First-principles data

polar orthorhombic zirconia, (100) surface, 10.5 Å film by SevenNet-0 (machine-learned potential) => surface formation energy 1.0 J/m² [measured: ZrO2 (phase not stated): mean surface energy 0.6 J/m²]
Ge2NiRu (Pmn2_1, no. 31), (100) surface, 6.3 Å film by PBE => work function Φ 4.5 eV
chalcopyrite lithium gallium telluride by HSE06 => calculated bandgap energy 2.5 eV [measured: band gap 2.41 eV]
AsNbP (C2/m, no. 12), (100) surface, 8.0 Å film by PBEsol (remark: doubtful: it includes the strain energy of another functional's geometry) => surface formation energy 1.6 J/m²